## CrMn2GeS6 (R3, #146), +1.5% uniaxial strain along [0001]
SOGGA11 results
magnetic moment: 0.6 μB/atom

## Al2Se3S2 (Cm, #8), -2% uniaxial strain along [010]
r2SCAN0 results
theoretical smallest direct gap: 3.813 eV

## Cu4NiCo5 (P3m1, #156)
HSEsol results
theoretical band gap: 0.0 eV

## GaInLu4N2 (P-6m2, #187)
r²SCAN results
enthalpy of formation: -1.2 eV/atom

## TiBi2SrO6 (R3, #146)
SCAN results
average volume per atom: 15 Å3/atom

## Ti2CuSb3 (P-4m2, #115), on the lattice of CuTa2Sb3
HSE results
average DOS within approximately ±0.2 eV of the Fermi level: 0.446 states/eV per atom
G_H: 58.49 GPa
E_Hill: 147.8 GPa
elastic stiffness coefficient c11: 177.4 GPa
elastic stiffness coefficient c12: 85.46 GPa
elastic stiffness coefficient c13: 60.04 GPa

## AgMg2O6Br (R3, #146), on the lattice of Mg2AgO6I
PBEsol+D3(BJ) results
average DOS within approximately ±0.2 eV of the Fermi level: 0.892 states/eV per atom

## HfSiO4 (P-4m2, #115)
MS2 results
remark: doubtful: it includes the strain energy of another functional's geometry
enthalpy of formation: -2.6 eV/atom
measured: HfSiO4 (hafnon (zircon structure), I41/amd): formation enthalpy = -2050.6 kJ/mol (298 K, drop solution calorimetry)

## TiTa2Si3C6 (P3m1, #156), +1% biaxial strain in the (11-20) plane
HSEsol results
theoretical band gap: 0.0 eV

## CoTi3S6 (R3, #146), R3 order with 55% unlike pairs
HSE results
magnetic moment: 0.2 μB/atom
measured: CoTi3S6 (phase not stated): saturation moment per atom = 0.05 μB (saturation moment, per intercalated metal atom)

## LuF3 (P63/m)
r²SCAN results
elastic stiffness coefficient c33: 197.1 GPa
elastic stiffness coefficient c44: 60.45 GPa
ν_H: 0.282
longitudinal sound velocity v_l (polycrystalline): 4.333 km/s
speed of sound (shear waves, polycrystal): 2.387 km/s
Debye temperature from elastic constants: 340.4 K

## FeLaSrBaO6 (F-43m, #216)
GGA-PBEsol results
remark: not the ground state
unit cell dimension a: 8.279 Å
mass per unit volume: 6.036 g/cc
mean nearest-neighbour distance: 2.111 Å

## Kr (Fm-3m, #225)
MS-PBEl results
remark: doubtful
harmonic mean of the directional hole effective masses: 3.176 mₑ

## GaSc4SeS2 (P2/m, #10)
GGA-PBEsol results
Debye temperature from elastic constants: 430.6 K

## GeSi7 (R-3m, #166)
HSE results
theoretical band gap: 0.9 eV

## Pb2SiO4 (Pmc2_1, #26), on the lattice of Pb2GeO4
vdW-DF-cx results
theoretical band gap: 1.7 eV

## Sn3S2Se4 (P3m1, #156)
MACE-MPA-0+D3(BJ) (machine-learned potential) results
average volume per atom: 25 Å3/atom

## Li2O (P4_2/mnm, #136)
GGA-PBEsol results
enthalpy of formation: -1.8 eV/atom
measured: Li2O (antifluorite, Fm-3m): formation enthalpy = -598.73 kJ/mol, or -2.0685 eV/atom (298 K)

## Cd3Mg2S5 (I-4m2, #119)
HSE results
elastic stiffness coefficient c33: 71.92 GPa
elastic stiffness coefficient c44: 28.89 GPa
ν_H: 0.351
longitudinal sound velocity v_l (polycrystalline): 4.785 km/s
speed of sound (shear waves, polycrystal): 2.292 km/s
Debye temperature from elastic constants: 264.8 K

## AlNi (P2_13, #198)
r²SCAN results
average volume per atom: 12 Å3/atom
measured: AlNi (Pm-3m): volume = 11.96 Å³/atom (diffraction)

## GaAlIn2Se6 (P1, #1)
HSE results
theoretical band gap: 2.0 eV

## Cr2Au5Si (Pbam)
r²SCAN results
remark: not the ground state
average volume per atom: 17 Å3/atom

## Ti2ZrHfN4 (R3m, #160)
GGA-PBEsol results
average volume per atom: 10 Å3/atom

## Co4KRbTe4 (C2/m, #12), spins ferromagnetic
r²SCAN results
average DOS within approximately ±0.2 eV of the Fermi level: 0.592 states/eV per atom
spin polarisation in the vicinity of the Fermi level: -16.10 %
maximum atom-resolved spin moment: 1.700 μB